First-principles data

[DFT-LDA] Mo4NbTi3 (P4/mmm): density of states within about 0.2 eV of the Fermi level = 1.405 states/eV per atom
[r²SCAN] SnHfSr3O7 (I4mm): formation energy = -3.11 eV/atom
[WC] Li5SbO4 (C2/m): computed band gap = 0.00 eV
[BEEF-vdW] MgSn3C4N8 (R-3m): lowest optical phonon at the zone centre (negative if imaginary) = -126.2 cm⁻¹
[mTASK] Lu2SSe2 (Immm): computed smallest direct gap = 2.833 eV
[PBEsol+SOC] cerium bromide (CeBr3) (Cmcm): net magnetic moment = 0.23 μB/atom
[GGA-PBEsol] BiScO3 (Cc), uniaxially strained by +1.5% along [001]: computed smallest direct gap = 2.797 eV
[r2SCAN+rVV10] PbGe2Br6 (C2/m): onset of strong absorption (10 per μm) = 3.423 eV, reflectance at 589 nm = 19.79 %, refractive index at 589 nm = 2.603, extinction coefficient at 589 nm = 0.000, refractive index at 193 nm = 1.255, extinction coefficient at 193 nm = 2.346
[HSE] Sn2CdBaO6 (R32): formation energy = -1.82 eV/atom
[MACE-MPA-0 (machine-learned potential)] IrRuVSi3 (Pmm2): volume = 15.9 Å³/atom
[GGA-PBEsol] SnGa5La3O14 (P321), (0001) biaxial strain, ε = -2%: mean electron effective mass = 0.40 m_e
[optB88-vdW] SnHfS2Se2 (Cm): lowest optical phonon at the zone centre (negative if imaginary) = 48.86 cm⁻¹
[r2SCAN+D3(BJ)] C2N2S (Pbca), +3% biaxial strain in the (100) plane, other dimensions held: mean distance to the nearest neighbour = 1.264 Å, shortest distance from N to its first shell of neighbours = 1.157 Å, longest distance from N to its first shell of neighbours = 1.157 Å
[rVV10] C6H11F6N2P (P2_1/c), under an applied pressure of 2 GPa: computed smallest direct gap = 4.654 eV
[HSE] Al2ZnGeO6 (R3): computed band gap = 5.58 eV
[SevenNet-l3i5 (machine-learned potential)] Al4CN2S (I-42m): elastic constant C44 = 102.4 GPa, Poisson's ratio (Hill average) = 0.300, longitudinal speed of sound in a polycrystal = 9.167 km/s, transverse speed of sound in a polycrystal = 4.897 km/s, elastic Debye temperature = 697.6 K
[MACE-MPA-0 (machine-learned potential)] CrRuP (Pnma), at 7.5 GPa (remark: doubtful: it relaxed to a cell whose proportions differ from the given one's by over 8%): volume = 12.2 Å³/atom
[GGA-PBEsol] TiVCr2N4 (Pmmm), at 4 GPa (remark: doubtful): net magnetic moment = 0.51 μB/atom
[HSE] In2AlGa5P6Sb2 (Pm): computed band gap = 0.41 eV
[r²SCAN] Be3Mg3Se5Te (P3m1): elastic constant C13 = 34.10 GPa, elastic constant C33 = 125.3 GPa, elastic constant C44 = 18.81 GPa, Poisson's ratio (Hill average) = 0.310, longitudinal speed of sound in a polycrystal = 4.908 km/s, transverse speed of sound in a polycrystal = 2.574 km/s
[GW (G0W0 from PBEsol)] Zr3Sr2O8 (C2/m): computed smallest direct gap = 6.092 eV
[HSE] Cs2NaYbCl6 (Fm-3m), +2.4% biaxial strain in the (001) plane, other dimensions held (remark: 4f levels left out): computed band gap = 6.58 eV; vs experimental value: Cs2NaYbCl6 (Fm-3m): optical gap = 4.12 eV (nanostructure, UV-vis absorption)
[r2SCAN+D3(BJ)] Mo3NbSSe7 (Pm): density of states within about 0.4 eV of the Fermi level = 0.324 states/eV per atom
[r²SCAN] SnSc4Sb2Se (I-42m): volume = 33.9 Å³/atom
[HSE] Pd4Zr2HfAs4 (Pm), uniaxially strained by +2.25% along [001] (remark: doubtful: the average over energy may be far from the value at the Fermi level itself, and can even change the other way): density of states within about 0.4 eV of the Fermi level = 0.118 states/eV per atom
[PBE0] CrNa3Cl6 (P-31c): computed band gap = 5.11 eV
[r2SCAN+D3(BJ)] C14H22Cl2Cu2N4O2 (P-1), under an applied pressure of 2 GPa: computed smallest direct gap = 0.897 eV
[TM] InGa3P2Sb2 (I-4m2) (remark: doubtful: it includes the strain energy of another functional's geometry): energy relative to the Cmm2 order = 13.51 meV/atom
[MACE-MPA-0 (machine-learned potential)] Ca3V2O6 (R-3c): elastic constant C44 = 30.37 GPa, Poisson's ratio (Hill average) = 0.316, longitudinal speed of sound in a polycrystal = 6.594 km/s, transverse speed of sound in a polycrystal = 3.421 km/s, elastic Debye temperature = 493.8 K
[rev-vdW-DF2] BiLiO2 (P2_1/m): density = 6.998 g/cm³, mean distance to the nearest neighbour = 1.965 Å, lattice constant a = 5.080 Å, lattice constant b = 3.559 Å, lattice constant c = 6.596 Å, β of the conventional cell = 99.45 °
[GGA-PBEsol] R-niobium pentoxide: mean electron effective mass = 0.60 m_e; vs experimental value: Nb2O5 (phase not stated): electron mass = 3 m_e (density-of-states)
[LDA (VWN)] rocksalt indium arsenide (Fm-3m): density of states within about 0.2 eV of the Fermi level = 0.584 states/eV per atom, mean Fermi velocity = 8.429 10⁵ m/s